TPSS gives Ti2TaNbRu4 (P4/mmm) (remark: doubtful) a density of states N(E) averaged over approximately E<sub>F</sub> ± 0.2 eV of 0.793 states/eV per atom.
hybrid DFT (HSE06) gives LiCuVO<sub>4</sub> (Imma) a calculated E<sub>g</sub> of 3.00 eV. Experiment gives it an optical gap of 2.15 eV (single crystal, along b, ellipsometry on cooling).
PET-OMat-S (machine-learned potential) predicts that HfZr2N3 (Immm) (-1% biaxial strain in the (100) plane) has an E(ε) − E(0) of 3.340 meV atom⁻¹ and an avg. in-plane stress (+ = tension) of -4.540 GPa.
SevenNet-0 (machine-learned potential) gives HfZrO<sub>4</sub> (P-4m2) (+2% uniaxial strain along [110]) a cell volume per atom of 11.6 Å³/atom.
GW (G0W0@PBE) gives anatase HfO<sub>2</sub> a calculated direct band gap of 6.566 eV. Experimentally, HfO2 (phase not stated) has a smallest direct gap of 5.9 eV.
DFT (PBE) predicts that β-Si<sub>3</sub>N<sub>4</sub> (started as P63/m) has a unit-cell edge length a of 7.665 Å, a cell length c of 2.927 Å, a theoretical density of 3.128 g/cc, a mean NN distance of 1.745 Å and a shortest distance between silicon and a neighbouring atom of 1.743 Å. Measurements on it find a = 7.595 Å (β) and a density of 3.1 g/cm³ (β, ceramic, hot-pressed).
DFT (PBEsol) gives LaIr<sub>3</sub>GeSi (P6/mmm) (-3% biaxial strain in the (0001) plane) a strain component in the direction normal to (0001) of 2.171 %.
PBE+U predicts that Mg2TiSiO6 (R3) has a calculated E<sub>g</sub> of 3.58 eV.
rSCAN gives TiMoS<sub>3</sub> (P2<sub>1</sub>/m) (-2.25% biaxial strain in the (001) plane) a density of states N(E) averaged over approximately E<sub>F</sub> ± 0.2 eV of 0.332 states/eV per atom.
optB86b-vdW predicts that HfPtS4 (P2/m) (-1% biaxial strain in the (100) plane) has a cell volume per atom of 20.1 Å³/atom.
r2SCAN+D3(BJ)-ATM predicts that Al<sub>2</sub>PAs (Pmn2<sub>1</sub>) has a formation energy from the elements of -0.67 eV/atom.
DFT (r2SCAN) gives KLiCu2Br6 (I-4m2) (at 1.5 GPa) a unit-cell edge length a of 7.074 Å, a cell length c of 10.20 Å, a theoretical density of 4.248 g/cc, a mean NN distance of 2.639 Å and an average K-site bond length (12 nearest neighbors) of 3.561 Å.